## MgGeN₂ (magnesium germanium nitride) (space group P3m1)
PBEsol+D3 results
second-order elastic constant C44: 46.00 GPa
polycrystalline Poisson's ratio ν (Hill average): 0.287
longitudinal wave velocity of the polycrystalline aggregate: 7.149 km s⁻¹
S-wave velocity of the polycrystalline material: 3.905 km s⁻¹
Θ_D (elastic): 565.3 K

## AlInO3 (space group R3c), (11-20) surface, 7.8 Å film
PBE+D3(BJ) results
remark: doubtful: it includes the strain energy of another functional's geometry
surface energy per unit area: 1.57 J/m^2

## spinel hafnium(IV) nitride, neutral H interstitial, 28-atom supercell
DFT (PBEsol) results
maximum host-atom displacement: 0.200 Å

## CaZnBr4 (space group C2/m)
PET-OMAD-S+D3(BJ) (machine-learned potential) results
cell volume per atom: 26.3 Å^3/atom

## Pd₂Pt₂GeSi (space group Cm), Zn substitutional on Si (next to 4 Pd and 4 Pt), on 1 of 6 sublattice sites
DFT (PBEsol) results
N(E) within ~0.4 eV of E_F: 0.362 states/eV per atom

## ordered Al₀.₇₅Ga₀.₂₅N (space group P3m1)
DFT (PBEsol) results
cell volume per atom: 10.7 Å^3/atom

## LiP₅ (space group Pna2₁)
HSE06@PBE results
calculated energy gap: 2.04 eV

## MoB (molybdenum monoboride) (space group I4₁/amd)
DFT (PBE) results
cell volume per atom: 10.4 Å^3/atom
measured: volume 10.23 Å³/atom (diffraction)

## chalcopyrite magnesium silicon nitride, neutral Mg-on-Si antisite, pure-element reservoirs, 32-atom supercell
DFT (r2SCAN) results
remark: doubtful: it includes the strain energy of another functional's geometry
E_f: 6.10 eV

## In2Ga2SSe3 (space group P3m1)
PBE+D3(BJ) results
a: 3.853 Å
lattice parameter c: 16.23 Å

## ordered Ge₀.₁₂₅Si₀.₈₇₅ (space group P4̄3m), neutral Si-site vacancy (next to 1 Ge and 3 Si), 32-atom supercell, Ge-rich conditions
DFT (r2SCAN) results
remark: doubtful: it includes the strain energy of another functional's geometry
E_f: 4.00 eV

## TiSi (titanium monosilicide), (100) slab, film thickness ~7 Å
DFT (r2SCAN) results
work function Φ: 3.88 eV

## Fe2CoPd (space group P4/mmm), (110) surface, 7.6 Å film
PET-OMat-S (machine-learned potential) results
surface energy per unit area: 1.99 J/m^2

## (112̄0) VTiZrN₃ surface (space group P3m1), 7.6 Å slab
DFT (PBE) results
N(E) within ~0.2 eV of E_F: 0.568 states/eV per atom

## GeSn2N4 (space group P21/m), (010) surface, 6.6 Å film
SevenNet-l3i5 (machine-learned potential) results
surface energy per unit area: 1.44 J/m^2

## CdO (cadmium oxide) (space group Fm3̄m), (001) slab, 14.1 Å slab
DFT (r2SCAN) results
IP: 5.01 eV